Q: What does GGA-PBE give for Cs2Sn2Cl3Br3 in No. 38?
A: The calculated energy band gap is 1.1 eV.
Measurements on CsSnCl1.5Br1.5 (alloy, Pm-3m) find a band gap of 2.26 eV (diffuse reflectance).